First-principles data

Sr2TiTaO6 (P4/mmm) by vdW-DF-C09 → atomic volume 12.5 A^3/atom
tetragonal HfO7Sr3V (I4mm, No. 107) by DFT (PBEsol) → N(E) within ~0.4 eV of EF 0.221 states/eV per atom, electron spin polarization in an energy window around EF 71.62 %, largest single-site spin moment (m_max) 0.651 Bohr magnetons
cubic BaSrTi2O6 (BST 50/50) (Fm-3m, No. 225), +1.5% biaxial strain in the (001) plane by DFT (PBEsol) → atomic volume 12.4 A^3/atom
orthorhombic BaO6PbZr2 (Cmcm, No. 63) by MACE-MPA-0 (machine-learned potential) → Voigt–Reuss–Hill shear modulus 70.56 GPa, Hill-averaged Young's modulus 173.5 GPa, Voigt-Reuss-Hill Poisson ratio ν_VRH 0.229, isotropic aggregate VP 5.415 km/s, transverse sound velocity vt of the polycrystalline aggregate 3.210 km/s, Debye temperature (elastic) 428.2 K
orthorhombic InS6Sr2V (Pmm2, No. 25) by DFT (PBEsol) → E_f -1.18 eV/atom
tetragonal NaSe2Tl (I-4m2, No. 119) by DFT-LDA (remark: without LO-TO splitting) → top zone-centre optical mode 241 1/cm
hexagonal AsNi2Sb (P-6m2, No. 187), at 2 GPa by optB88-vdW → N(E) within ~0.2 eV of EF 0.581 states/eV per atom, average vF 5.549 10⁵ m/s
2H beta-gallium monoselenide, -2.4% biaxial strain in the (0001) plane by PBEsol+D3(BJ) → calculated electronic band gap 1.12 eV [measured: unstrained GaSe (P63/mmc): band gap = 2.0 eV]
CoCl2 (cobaltous chloride), two-dimensional crystal by RPBE → EA 5.70 eV
alpha-ditantalum carbide, -2.4% biaxial strain in the (0001) plane by DFT-LDA → atomic volume 12.9 A^3/atom [measured: unstrained Ta2C (P-3m1): volume = 13.77 Å³/atom (293 K, diffraction)]
monoclinic C3Nb4Ta2 (C2/m, No. 12), C2/m order with 50% unlike pairs by r2SCAN meta-GGA (remark: doubtful: it includes the strain energy of another functional's geometry) → E_f -0.64 eV/atom
triclinic O5S5Ta4 (P-1, No. 2) by DFT (PBEsol) → N(E) within ~0.4 eV of EF 0.182 states/eV per atom